Calculated properties

crystal	symmetry	case	experimental value	theory	remark	result
Zr2VAl3	R-3m, rhombohedral	neutral Zr-on-vanadium antisite defect, 24 atoms per supercell, pure elements as reference	-	r²SCAN	-	formation energy E_f 0.5 eV
Mo2Se3Te	C2/m	sheet, 1 layer	-	optB88-vdW	-	electron effective mass m* 0.65 m_0
ordered AlP0.2Sb0.6As0.2	Cm, monoclinic	-	-	GGA-PBEsol	-	average distance from As to its 4 nearest neighbors 2.486 angstrom; average distance from Sb to its 4 nearest neighbors 2.649 angstrom
ordered In0.75Al0.25As	P3m1, trigonal	(11-20) face, 4.2 Å thick film	-	GGA-PBEsol	-	surface energy σ 0.5 J/m²
Y3Co2Sn3	C2/m	(010) surface, 8.6 Å film	-	r²SCAN	-	surface energy σ 1.5 J/m²
NbWSnS6	-	two-dimensional structure	-	HSE	-	work function 6.0 eV
BaRuRhP2	I-4m2, tetragonal	-	-	HSEsol	-	DOS within ~0.4 eV of E_F 0.288 states/eV per atom
Ba3Au4Cu2	C2/m, monoclinic	Li at the Cu position, substituted fraction x = 1/6	-	HSE12s	-	DOS within ~0.4 eV of E_F 0.368 states/eV per atom
ordered Cs0.5Li0.5I	Immm, orthorhombic	-	-	HSE	-	calculated band gap E_g 4.9 eV
BaSrCdPBi	Cmc21	(100) surface, 9.2 Å film	-	DFT-LDA	-	E_vac − E_VBM 3.6 eV
V5Cr	P63/mmc, hexagonal	-	-	r²SCAN+rVV10	-	atomic volume 13 A^3/atom
Cs2RuCl6 (cesium hexachlororuthenate(IV))	Fm-3m, cubic	(110) face, 10.7 Å thick film	-	HSE	-	calculated band gap E_g 1.5 eV
ordered ZnSn0.5Ge0.5As2	I-4, tetragonal	-	-	HSE	-	heat of formation -0.2 eV/atom
HfTaNb	I4mm, tetragonal	-	-	WC	-	calculated band gap E_g 0.0 eV
RuIr8	I4/mmm	(110) surface, 11.5 Å film	-	GGA-PBEsol	-	DOS within ~0.2 eV of E_F 0.980 states/eV per atom
SnTe2 (tin ditelluride)	P-3m1, trigonal	(11-20) face, 10.7 Å thick film	-	PET-OMat-S (machine-learned potential)	-	surface energy σ 0.2 J/m²
UCuPO	P4/nmm, tetragonal	-	ordered moment = 2.42 μB (for U, 2 K, neutron powder diffraction)	HSE	-	DOS within ~0.2 eV of E_F 0.029 states/eV per atom; spin polarization P close to the Fermi level 37.81 %; highest spin moment of any atom 1.693 μB
SrLa3MgIn3	R3m, rhombohedral	-	-	vdW-DF-C09	-	calculated band gap E_g 0.0 eV
Zr5Ge3N	P63/mcm, hexagonal	B at the N position, substituted fraction x = 1/4	-	r²SCAN+SOC	-	DOS within ~0.4 eV of E_F 0.462 states/eV per atom
CdInPSe	R3m	-	-	GW (G0W0@PBEsol)	-	calculated band gap E_g 1.1 eV
K2CdGeO4	I-4, tetragonal	-	-	r²SCAN+D3(BJ)-ATM	-	electron effective mass m* 0.41 m_0
CrNi2	I4/mmm	(001) surface, 5.3 Å film	-	GGA-PBEsol	-	DOS within ~0.2 eV of E_F 1.331 states/eV per atom
Au4Sn2Bi3	C2/m, monoclinic	(010) face, 8.4 Å thick film	-	GGA-PBEsol	-	surface energy σ 0.6 J/m²
PdW31	Fm-3m, cubic	-	-	vdW-DF3-opt1	-	DOS within ~0.4 eV of E_F 0.545 states/eV per atom
RbAuCl4 (rubidium tetrachloroaurate)	C2/c, monoclinic	S at the Cl position (4-fold site), substituted fraction x = 1/24	undoped RbAuCl4 (layered ABX4 type, monoclinic, C2/c): optical gap = 2.37 eV (powder absorption spectroscopy)	r²SCAN	-	calculated largest gap near E_F 1.091 eV; calculated energy gap between occupied and unoccupied states 1.091 eV
Ti3SiGe2	P63/mmc	neutral Si vacancy, 36-atom cell, from the pure elements	-	GGA-PBEsol	-	formation energy E_f 2.8 eV
MgC2	P42/mnm	(100) surface, 15.7 Å film	-	GGA-PBEsol	-	calculated min. direct gap 2.385 eV
scheelite-type barium molybdate	I41/a, tetragonal	Pb at the Mo position, substituted fraction x = 1/4	-	evGW@r²SCAN	-	calculated energy gap between occupied and unoccupied states 3.841 eV
SnZrBr6	C2/m	-	-	GLLB-SC	doubtful	electron effective mass m* 1.31 m_0
Mn3FeP2	Pmc21, orthorhombic	neutral vacancy on the P sublattice (site 1 of 2), 24-atom host supercell	-	GGA-PBEsol	doubtful	DOS within ~0.4 eV of E_F 0.866 states/eV per atom; spin polarization P close to the Fermi level 5.87 %; cell spin magnetic moment 3.297 μB; highest spin moment of any atom 2.834 μB
ordered W0.6Mo0.4S1.4Se0.6	Cm, monoclinic	two-dimensional structure, layer count 2	-	optB88-vdW	-	hole conductivity effective mass (directional harmonic mean) 1.125 m_0
AlB2-type scandium diboride	-	P at the B position, substituted fraction x = 1/16	-	r²SCAN	-	substitution energy E_sub -0.2 eV